Task: estimate the r2SCAN0 result for Cd₂Hg₄S₃Se₃ (No. 156) (+1.2% biaxial strain in the (0001) plane).
Answer: calculated band gap 1.19 eV

Q: What does vdW-DF-cx give for MgPbSSe (R3m) (-1.2% uniaxial strain along [0001])?
A: The calculated band gap is 0.79 eV.

Q: What does HSE06 give for ZnBi₂ (No. 164) (+1.8% shear strain between [1-100] and [0001])?
A: The calculated band gap is 0.00 eV.

Q: What does r2SCAN+D3(BJ) give for MgNSe₃ (No. 148)?
A: The calculated band gap is 0.00 eV.

Q: What does PBEsol give for Pd3Co2 (Cmmm) (spins parallel)?
A: The calculated band gap is 0.00 eV.

Q: What does HSE06+D3(BJ) give for SrBi₂S₄ (No. 166)?
A: The calculated band gap is 1.78 eV.

Task: estimate the HSE06 result for YCuSnS₃ (No. 11).
Answer: calculated band gap 2.09 eV

Task: estimate the HSE06+D3(BJ) result for Sb₂AsS₂ (No. 12).
Answer: calculated band gap 0.60 eV

Task: estimate the r2SCAN result for Ga₄Al₃P₂As₅ (No. 44).
Answer: calculated band gap 1.67 eV

Task: estimate the HSE03 result for Mg₄SnSiO₈ (No. 156) (+1% uniaxial strain along [1-100]).
Answer: calculated band gap 4.50 eV

Task: estimate the HSE06 result for Cs₄AuI₂Cl (No. 2).
Answer: calculated band gap 3.84 eV

Q: What does HSE06+D3 give for POF (P21)?
A: The calculated band gap is 5.34 eV.

Q: What does r2SCAN give for NaBaCdSb (No. 216)?
A: The calculated band gap is 0.66 eV.

Task: estimate the r2SCAN+SOC result for Nb₂V₃Mo (No. 166) (-3% biaxial strain in the (0001) plane, other dimensions held).
Answer: calculated band gap 0.00 eV

Q: What does r2SCANh give for orthorhombic barium silicide?
A: The calculated band gap is 1.48 eV.
Experimentally, it has a band gap of 1.24 eV (diffuse reflectance).

Q: What does PBEsol give for CeTeF (No. 129)?
A: The calculated band gap is 0.00 eV.

Task: estimate the HSE12 result for KCuSe (P63/mmc).
Answer: calculated band gap 1.71 eV

Task: estimate the HSE12 result for Al₆Si₅ (No. 167) (on the lattice of Al6Ge5).
Answer: calculated band gap 1.12 eV

Task: estimate the HSE06+D3(BJ) result for HfZrTaSe6 (P3m1) (-0.5% biaxial strain in the (0001) plane).
Answer: calculated band gap 0.00 eV

Task: estimate the HSE06 result for Zn3GeO (Pm-3m).
Answer: calculated band gap 0.00 eV

Task: estimate the GW (G₀W₀@PBE) result for tetragonal bismuth(III) oxybromide (No. 129) (-4.5% biaxial strain in the (001) plane).
Answer: calculated band gap 3.64 eV
Experiment gives unstrained BiOBr (P4/nmm) an optical gap of 2.72 eV (powder, Kubelka-Munk plot, indirect (exponent 1/2), UV-vis diffuse reflectance).

Task: estimate the PBEsol+D3 result for RbSO₄F (No. 2).
Answer: calculated band gap 2.55 eV

Q: What does r2SCAN give for InPbSb (No. 186)?
A: The calculated band gap is 0.00 eV.

Q: What does HSE06 give for KPb₂F₅ (No. 139)?
A: The calculated band gap is 5.07 eV.